First-principles data

La3Cu2Zn intermetallic (P4/mmm), (110) surface plane, thickness t = 7.7 Å by HSE06 hybrid DFT -> calculated E_gap 0.0 eV
antifluorite dimagnesium germanide, (110) surface plane, thickness t = 11.2 Å by PET-MAD-S 1.6+D3(BJ) (machine-learned potential) -> surface formation energy 1.1 J m-2
Zr3Fe2Cu intermetallic (P4/mmm) by GGA-PBEsol -> formation energy from the elements -0.2 eV atom⁻¹
FeCo6Ni5 intermetallic (Immm), (001) surface plane, thickness t = 15.5 Å by MEAM (force field) -> surface formation energy 2.0 J m-2
RuSeTe (P213), (001) surface plane, thickness t = 6.2 Å by HISS -> calculated smallest direct gap 2.129 eV
cubic boron monoarsenide (F-43m) by HSE06 hybrid DFT -> lowest photon energy hν with α ≥ 10 μm⁻¹ 4.142 eV, reflectivity at 589 nm 24.87 %, refractive index at 589 nm 2.990, imaginary refractive index (589 nm) 0.000, refractive index at 193 nm 5.133, imaginary refractive index (193 nm) 2.265; vs expt.: refractive index 3.29 (at 657 nm, Fabry-Perot interference)
Ni3In intermetallic (Pm-3m), Ga_In, site fraction 1/8 by r2SCAN meta-GGA -> N(E) within ~0.4 eV of EF 0.737 states/eV per atom, spin polarisation in the vicinity of the Fermi level -50.15 %, M_tot per cell 7.133 μ_B, maximum site-projected spin moment 0.376 μ_B
Sc4Hf3TiIr6 (Cm) by PET-MAD-S 1.6 (machine-learned potential) -> polycrystalline transverse sound velocity 2.240 km/s, elastic Debye temperature θD 281.6 K
TiRuNiAl intermetallic (F-43m), Mn_Ni, site fraction 1/8 by r²SCAN+rVV10 -> ΔE_sub 0.0 eV
yttrium manganese palladium silicide YMnPdSi2, (100)-cut slab, about 8 Å thick, with rhenium in place of the outermost manganese by HSE06 hybrid DFT -> N(E) within ~0.2 eV of EF 0.335 states/eV per atom, spin polarisation in the vicinity of the Fermi level 16.49 %, maximum site-projected spin moment 3.583 μ_B
K2PbSSe (P-1), Sb_Se, site fraction 1/6 by HSE06 hybrid DFT -> calculated maximum bandgap in the neighbourhood of the Fermi energy 0.815 eV, calculated energy separation between the highest filled and lowest empty states 0.498 eV, M_tot per cell 1 μ_B, maximum site-projected spin moment 0.389 μ_B
niobium carbide Nb3C2 (R-3c), neutral H_i, 40-atom host supercell, C-rich regime by MACE-MPA-0 (machine-learned potential) -> defect formation energy -0.4 eV
UFe4Al8 (C2/m), neutral H interstitial, 26-atom cell by GGA-PBEsol -> largest displacement of a host atom 0.083 angstrom
ZnAlPS (R3m), (11-20) surface plane, thickness t = 9.6 Å by mTASK -> E_vac − E_VBM 6.1 eV
silver(II) trifluoromethanesulfonate (P-1), atomically thin sheet, layer count 2 by r²SCAN+rVV10 -> cleaving energy 0.2 J m-2
barium lutetium oxide BaLu2O4 (I41/amd) by r2SCAN meta-GGA -> calculated maximum bandgap in the neighbourhood of the Fermi energy 3.367 eV, calculated energy separation between the highest filled and lowest empty states 3.367 eV
Nb4Ru8LiIn3 (Pm-3m) by optPBE-vdW -> formation energy from the elements -0.2 eV atom⁻¹
SrMgHfPt2 intermetallic (I-4m2) by r2SCAN meta-GGA -> N(E) within ~0.2 eV of EF 0.590 states/eV per atom
AuCu intermetallic (Pmma), neutral V_Au, periodic cell with 32 atoms by DFT-LDA -> N(E) within ~0.4 eV of EF 0.265 states/eV per atom
hafnium copper phosphide Hf4CuP (P4/mcc), Ni_Cu, site fraction 1/4 by HSE12s -> N(E) within ~0.4 eV of EF 0.681 states/eV per atom
Hf2ZnIn intermetallic (P4/mmm), (110) surface plane, thickness t = 8.5 Å by MS-PBEl -> N(E) within ~0.2 eV of EF 0.961 states/eV per atom
calcium palladium arsenide Ca3Pd2As4 (C2/m), neutral V_As (next to 2 As and 1 Pd), periodic cell with 36 atoms by r2SCAN meta-GGA -> mean outward displacement of first-shell atoms from the defect site -0.013 angstrom, largest displacement of a host atom 0.191 angstrom
Ba2Zn3In2 intermetallic (C2/m) by HSE06 hybrid DFT -> N(E) within ~0.4 eV of EF 0.591 states/eV per atom
Si3Ge2C3 (C2) by r2SCAN meta-GGA -> polycrystalline shear modulus in the Voigt-Reuss-Hill approximation 129.8 GPa, Hill Young's modulus EH 306.3 GPa, enthalpy of mixing ΔH_mix from the I-42m end members Si5C3 and Ge5C3 29.27 meV/atom, isotropic Poisson ratio (VRH) 0.180, Vickers hardness (empirical model) 19.61 GPa, longitudinal acoustic velocity (polycrystalline average) 8.929 km/s
titanium molybdenum selenide Ti5MoSe8 (P-1), two dopants in close proximity by SevenNet-0 (machine-learned potential) -> E(pair) − E(isolated defects) -0.190 eV
Sc2PdAg (Fm-3m) by r2SCAN meta-GGA -> N(E) within ~0.2 eV of EF 0.705 states/eV per atom, Fermi-surface average of vF 5.441 10⁵ m/s
Hf4CN (I41md), (110) surface plane, thickness t = 10.7 Å by HSE06 hybrid DFT -> calculated E_gap 0.0 eV
lithium vanadium selenide LiVSe2 (R3m) by PET-OMAD-S+D3(BJ) (machine-learned potential) -> compression modulus 79 GPa
Na2WO4 (Fd-3m), neutral Na-on-W antisite, 28-atom cell by GGA-PBEsol (remark: doubtful: the cell, or its vacuum, may be too small for this result) -> mean outward displacement of first-shell atoms from the defect site 0.654 angstrom, largest displacement of a host atom 0.735 angstrom
Cs3KS2 (P-4m2), neutral Cs-on-K antisite, 24-atom cell, from the pure elements by PET-OMat-S (machine-learned potential) -> defect formation energy 0.0 eV
cadmium zinc selenide Cd2ZnSe3 (Imm2), Cu_Cd, site fraction 1/10 by HSE06 hybrid DFT (remark: doubtful: it includes the strain energy of another functional's geometry) -> ΔE_sub 2.0 eV
WMoIrAg intermetallic, (001)-cut slab, thickness: approx. 10 Å, indexing: ordered cell, substitution: Ru for outermost Mo by r2SCAN meta-GGA -> E_vac − EF 4.7 eV